Simulation summary

| crystal | space group | functional | remark | result | expt. |
|---|---|---|---|---|---|
| As₃PTe₆ | Cm, monoclinic | rVV10 | - | density 5.771 g/cm³; mean distance to the nearest neighbour 2.775 Å; lattice constant a 20.01 Å; lattice constant b 4.123 Å; lattice constant c 7.186 Å; β of the conventional cell 97.51 ° | - |
| Sn₃SiO₈ | P3m1, trigonal | HSE06 | - | density 2.832 g/cm³; mean distance to the nearest neighbour 1.776 Å; lattice constant a 5.924 Å; lattice constant c 9.884 Å; mean distance from Si to its 4 nearest neighbours 1.626 Å; mean distance from Sn to its 4 nearest neighbours 1.899 Å | - |
| Al₃GaGe₂O₁₀ | Pnn2, orthorhombic | r2SCAN | - | density 4.096 g/cm³; mean distance to the nearest neighbour 1.787 Å; lattice constant a 7.960 Å; lattice constant b 8.096 Å; lattice constant c 5.736 Å; mean distance from Ga to its 5 nearest neighbours 1.979 Å | - |
| intermetallic Nb₂Pt₂Ag₅Pd₃ | Cm, monoclinic | r2SCAN | - | density 12.23 g/cm³; mean distance to the nearest neighbour 2.739 Å; lattice constant a 8.055 Å; lattice constant b 7.577 Å; lattice constant c 6.698 Å; β of the conventional cell 107.6 ° | - |
| InAl₃As₃P | Pm, monoclinic | r2SCAN | - | density 3.994 g/cm³; mean distance to the nearest neighbour 2.440 Å; lattice constant a 5.723 Å; lattice constant b 4.044 Å; lattice constant c 8.113 Å; β of the conventional cell 90.11 ° | - |
| W₄S₃Te₅ | Cm, monoclinic | r²SCAN+rVV10 | - | density 8.755 g/cm³; mean distance to the nearest neighbour 2.538 Å; lattice constant a 28.38 Å; lattice constant b 3.400 Å; lattice constant c 5.871 Å; β of the conventional cell 100.4 ° | - |
| RbNa₂AsCl₆ | R-3, rhombohedral | HSE06 | - | density 2.214 g/cm³; mean distance to the nearest neighbour 2.645 Å; lattice constant a 6.837 Å; lattice constant c 23.29 Å; mean distance from Na to its 6 nearest neighbours 2.809 Å | - |
| ZrTa3W8 | P3m1 | r2SCAN | - | density 16.52 g/cm³; mean distance to the nearest neighbour 2.768 Å; lattice constant a 5.313 Å; lattice constant c 8.652 Å; mean distance from Ta to its 16 nearest neighbours 3.141 Å; mean distance from Zr to its 16 nearest neighbours 3.154 Å | - |
| Si₃GeC₄ | Cm, monoclinic | HSE06 | - | density 3.990 g/cm³; mean distance to the nearest neighbour 1.890 Å; lattice constant a 21.08 Å; lattice constant b 3.109 Å; lattice constant c 5.385 Å; β of the conventional cell 104.8 ° | - |
| Hf₂B₃C | Imm2, orthorhombic | r2SCAN | - | density 11.62 g/cm³; mean distance to the nearest neighbour 1.980 Å; lattice constant a 3.043 Å; lattice constant b 7.165 Å; lattice constant c 5.263 Å; mean distance from B to its 3 nearest neighbours 1.764 Å | - |
| Np₄SO₃ | Pm-3m, cubic | PBEsol | - | density 13.98 g/cm³; mean distance to the nearest neighbour 2.481 Å; lattice constant a 4.962 Å; mean distance from S to its 6 nearest neighbours 2.481 Å; mean distance from O to its 6 nearest neighbours 2.481 Å | - |
| Hf5ZrSi3 | Amm2 | r2SCAN | - | density 10.36 g/cm³; mean distance to the nearest neighbour 2.744 Å; lattice constant a 3.732 Å; lattice constant b 12.61 Å; lattice constant c 7.270 Å; mean distance from Hf to its 11 nearest neighbours 3.011 Å | - |
| Cs₄Mg₂Pb₂AsP₃ | Fmm2, orthorhombic | r2SCAN | - | density 4.813 g/cm³; mean distance to the nearest neighbour 3.116 Å; lattice constant a 9.784 Å; lattice constant b 10.18 Å; lattice constant c 16.11 Å; mean distance from P to its 4 nearest neighbours 2.804 Å | - |
| Zn3HgSSeTe2 | Fmm2 | r2SCAN | - | density 6.032 g/cm³; mean distance to the nearest neighbour 2.509 Å; lattice constant a 8.416 Å; lattice constant b 8.460 Å; lattice constant c 23.60 Å; mean distance from Zn to its 4 nearest neighbours 2.534 Å | - |
| Ga2Si2O7 | C2/m | r2SCAN | - | density 4.459 g/cm³; mean distance to the nearest neighbour 1.676 Å; lattice constant a 6.263 Å; lattice constant b 8.101 Å; lattice constant c 4.669 Å; β of the conventional cell 104.7 ° | - |
| intermetallic Zr₅Ti₃Co₂Ag₆ | I4mm, tetragonal | r2SCAN | - | density 7.868 g/cm³; mean distance to the nearest neighbour 2.839 Å; lattice constant a 4.271 Å; lattice constant c 31.59 Å; mean distance from Ti to its 12 nearest neighbours 2.923 Å; mean distance from Zr to its 12 nearest neighbours 2.966 Å | - |
| cesium rubidium technetium oxide CsRb₂TcO₄ | I-42m, tetragonal | HSE06 | - | density 4.346 g/cm³; mean distance to the nearest neighbour 2.206 Å; lattice constant a 6.611 Å; lattice constant c 8.143 Å; mean distance from Cs to its 4 nearest neighbours 3.058 Å; mean distance from Rb to its 4 nearest neighbours 2.805 Å | - |
| Ti12Fe3Co | C2/m | r2SCAN | - | density 5.609 g/cm³; mean distance to the nearest neighbour 2.525 Å; lattice constant a 10.08 Å; lattice constant b 8.897 Å; lattice constant c 5.347 Å; β of the conventional cell 98.40 ° | - |
| intermetallic CrCo₄Rh₄ | Cm, monoclinic | r2SCAN | - | density 10.17 g/cm³; mean distance to the nearest neighbour 2.566 Å; lattice constant a 11.21 Å; lattice constant b 3.624 Å; lattice constant c 7.893 Å; β of the conventional cell 134.6 ° | - |
| HfTi7S8 | P-6m2 | r2SCAN | - | density 5.266 g/cm³; mean distance to the nearest neighbour 2.485 Å; lattice constant a 6.575 Å; lattice constant c 6.487 Å; mean distance from Ti to its 6 nearest neighbours 2.492 Å; mean distance from Hf to its 6 nearest neighbours 2.532 Å | - |
| CaCu2O3 | Pmmn | PBEsol | - | density 5.062 g/cm³; mean distance to the nearest neighbour 1.984 Å; lattice constant a 3.877 Å; lattice constant b 11.30 Å; lattice constant c 3.222 Å; mean distance from Ca to its 8 nearest neighbours 2.494 Å | a = 9.949 Å (orthorhombic buckled two-leg ladder, 10 K, Pmmn setting, neutron powder diffraction, on the paper's own axes) |
| Co₈C₃N | C2/m, monoclinic | r2SCAN | - | density 8.078 g/cm³; mean distance to the nearest neighbour 1.875 Å; lattice constant a 8.598 Å; lattice constant b 5.691 Å; lattice constant c 6.122 Å; β of the conventional cell 134.3 ° | - |
| BaAu₂SiS₂Se₂ | P2₁2₁2, orthorhombic | r2SCAN | - | density 6.179 g/cm³; mean distance to the nearest neighbour 2.373 Å; lattice constant a 7.979 Å; lattice constant b 8.183 Å; lattice constant c 6.433 Å; mean distance from Si to its 4 nearest neighbours 2.224 Å | - |
| NaCu₃ZrTeSeS₂ | Cm, monoclinic | HSE06 | - | density 4.594 g/cm³; mean distance to the nearest neighbour 2.478 Å; lattice constant a 8.113 Å; lattice constant b 8.703 Å; lattice constant c 5.902 Å; β of the conventional cell 93.03 ° | - |
| SrCa3Sn2O8 | Amm2 | HSE06 | - | density 4.857 g/cm³; mean distance to the nearest neighbour 2.083 Å; lattice constant a 5.685 Å; lattice constant b 5.684 Å; lattice constant c 12.13 Å; mean distance from Sr to its nearest neighbour 2.287 Å | - |
| ScAg5 | F-43m | r2SCAN | - | density 8.658 g/cm³; mean distance to the nearest neighbour 2.859 Å; lattice constant a 7.653 Å; mean distance from Ag to its 6 nearest neighbours 2.799 Å | - |
| silver tantalum niobium oxide Ag₄TaNb₃O₁₂ | Im-3m, cubic | HSE06 | - | density 7.284 g/cm³; mean distance to the nearest neighbour 2.139 Å; lattice constant a 7.904 Å; mean distance from Ta to its 6 nearest neighbours 1.978 Å; mean distance from Nb to its 6 nearest neighbours 1.975 Å | - |
| Sr2UCoO6 | Fm-3m | PBEsol | doubtful | density 7.023 g/cm³; mean distance to the nearest neighbour 2.179 Å; lattice constant a 8.130 Å; mean distance from Sr to its 12 nearest neighbours 2.875 Å | - |
| intermetallic La₂Ni₃Au₄ | Fmmm, orthorhombic | r2SCAN | - | density 12.46 g/cm³; mean distance to the nearest neighbour 2.754 Å; lattice constant a 5.340 Å; lattice constant b 9.149 Å; lattice constant c 13.54 Å; mean distance from Au to its 11 nearest neighbours 2.964 Å | - |
| K2Li3AgV2O8 | P-4 | HSE06 | - | density 3.391 g/cm³; mean distance to the nearest neighbour 1.933 Å; lattice constant a 5.388 Å; lattice constant c 7.367 Å; mean distance from Ag to its 4 nearest neighbours 2.347 Å; mean distance from Li to its 4 nearest neighbours 2.084 Å | - |
| BiSb₃Te₃S₃ | Pm, monoclinic | PBEsol | - | density 5.933 g/cm³; mean distance to the nearest neighbour 2.732 Å; lattice constant a 11.64 Å; lattice constant b 4.078 Å; lattice constant c 12.98 Å; β of the conventional cell 107.0 ° | - |
| lead ruthenium oxide PbRuO₃ | P6₃mc, hexagonal | r2SCAN | - | density 7.901 g/cm³; mean distance to the nearest neighbour 2.046 Å; lattice constant a 5.810 Å; lattice constant c 5.123 Å; mean distance from Pb to its 9 nearest neighbours 2.851 Å | - |